Calculations on ordered PbZr0.25Ti0.75O3 (I4mm, No. 107) with r2SCAN+rVV10 yield a heat of formation of -2.63 eV per atom.
With HSE06, we obtain for Cd4Fe6Te13 (I-43m) a calculated direct band gap of 1.18 eV and a calculated band gap with SOC of 1.11 eV.
Calculations on GeRuO4 (Cmmm) with r2SCAN yield a magnetic moment of 0.00 μ_B/atom.
With r2SCAN, we obtain for AlB2-type HfB2 (P6/mmm) a density of 11.21 g/cm3, an E_coh per atom of 7.32 eV per atom and a DOS at EF of 0.088 per eV per atom. In the lab, HfB2 (P6/mmm) shows a density of 11.19 g/cm³ and a cohesive energy of 494 kcal/mol (derived from the formation enthalpy).
With r2SCAN+U+rVV10, we obtain for CoWO3(CO3) (Pc, No. 7) a density of 6.12 g/cm3 and an energy relative to the most stable decomposition products of 41 meV atom⁻¹.
Calculations on Cu3In2O6 (C2/m, No. 12) with HSE06 yield a maximum magnetic moment on an individual atom of 0.76 Bohr magnetons, a magnetic polarization J of 0.00 T and an energetic preference for ferromagnetism over the lowest-lying alternative ordering of -5 meV per magnetic atom.
Calculations on Ba2CeZrO6 (R-3, No. 148) with r2SCAN yield a volume per atom of 16.0 Å^3/atom.
With r2SCAN, we obtain for ThFe2SiC (Cmcm, No. 63) a magnetic moment of 0.00 μ_B/atom.
Calculations on Sr2Y2O5 (P-1, No. 2) with r2SCAN yield a density of 4.69 g/cm3, an energy relative to the most stable decomposition products of 100 meV atom⁻¹ and an E_coh per atom of 6.27 eV per atom.
Calculations on InCrMo2O6 (R3, No. 146) with the RPA on the spins' coupling (on r2SCAN+U's orbitals) yield an E_AFM − EFM (RPA) of -182 meV per magnetic atom.
Calculations on Hf2S5 (P2_1/m, No. 11) with r2SCAN+rVV10 yield a density of 5.72 g/cm3, an energy relative to the most stable decomposition products of 5 meV atom⁻¹ and an E_coh per atom of 5.67 eV per atom.
Calculations on Mg3O2(TeO3) (P-1, No. 2) (spin-paired calculation) with r2SCAN+U+rVV10 yield a density of 4.48 g/cm3.
Calculations on CuBS2 (C222, No. 21) with r2SCAN yield a magnetic moment of 0.00 μ_B/atom.
With r2SCAN+U, we obtain for MnFe2IrO6 (R3, No. 146) a heat of formation of -1.50 eV per atom.
With r2SCAN+rVV10, we obtain for chalcopyrite lithium indium telluride a heat of formation of -0.75 eV per atom.
Calculations on SrAl3Ge2 (P4/nmm, No. 129) with r2SCAN yield a heat of formation of -0.32 eV per atom.
With r2SCAN, we obtain for Li2AgSiO4 (Pc, No. 7) a heat of formation of -1.99 eV per atom.
Calculations on Na5LiB6O12 (C2) with HSE06 yield a calculated electronic band gap of 8.39 eV.
Calculations on Ta3SiBi2 (Cm, No. 8) with r2SCAN+rVV10 yield a heat of formation of -0.23 eV per atom.
With r2SCAN+rVV10, we obtain for the (111) surface of Y2Rh2IrAuHg2 (Pmmm) a surface energy per unit area of 1.73 J/m².
With r2SCAN, we obtain for MgInO2 (P42/mmc) a magnetic moment of 0.00 μ_B/atom.
Calculations on Cr2W2O9 (C2/c, No. 15) with r2SCAN yield an incompressibility of 136 GPa.
Calculations on BaMn2PN (I4mm, No. 107) with r2SCAN yield a volume per atom of 17.8 Å^3/atom.
Calculations on β-LiAsSe2 with an optimally tuned hybrid with spin-orbit coupling yield a calculated electronic band gap of 1.24 eV. When LiAsSe2 (Cc) is measured, the band gap is 1.11 eV (powder).
Calculations on the (110) surface of Na3In3Sn5 (P-43m) with r2SCAN+rVV10 yield a surface energy per unit area of 0.56 J/m².
With r2SCAN, we obtain for VAu (I4_1/amd, No. 141) a volume per atom of 16.1 Å^3/atom.
With r2SCAN, we obtain for a (0001) slab of PtAs2O6 (P-31m, No. 162) a surface energy per unit area of 0.56 J/m².
With the learned potential PET-MAD, at its own relaxed structure and not DFT's, we obtain for Zn3B4Sb5 (P1, No. 1) a MLIP-relaxed volume of 19.68 Å^3/atom, an E_f (MLIP energies, MLIP-relaxed geometries) of 0.051 eV per atom and a ML-potential decomposition energy (negative if stable, all structures relaxed with the same potential) of 114 meV atom⁻¹.
Calculations on VCr2Cu (P4mm, No. 99) with r2SCAN yield a density of 7.09 g/cm3, an energy relative to the most stable decomposition products of 63 meV atom⁻¹, an E_coh per atom of 3.82 eV per atom and a DOS at EF of 0.49 per eV per atom.
Calculations on Ti8Ta18Mn (Im-3m, No. 229) with r2SCAN yield a heat of formation of 0.05 eV per atom.
Calculations on BaCo2O3 (Cmc21) with r2SCAN+U yield a shear modulus of 24 GPa and a Young's modulus of elasticity of 66 GPa.
With r2SCAN+U, we obtain for vanadium monoxide (Cmcm, No. 63) a volume per atom of 10.0 Å^3/atom. When VO (Fm-3m) is measured, the volume is 8.74 Å³/atom (diffraction).